DFT results

Compound, Symmetry, Case, Functional, Remark, V/N [Å3/atom], observed
carbon dioxide, "P4_2/mnm, no. 136", -, r2SCAN+D3(BJ), doubtful: two programs disagree under rVV10, 14.0, "CO2 (Pa-3): volume = 14.82 Å³/atom (150 K, diffraction)"
AuSn, "P4/mmm, no. 123", -, WC, -, 21.3, AuSn (P63/mmc): volume = 22.35 Å³/atom (diffraction)
Pd4Cu3Sn, "I4/mmm, no. 139", -, PET-MAD-S 1.6 (machine-learned potential), -, 14.3, -
NaLiZnTe2, P3m1, -1.5% biaxial strain in the (0001) plane, hybrid DFT (HSE06), -, 25.9, -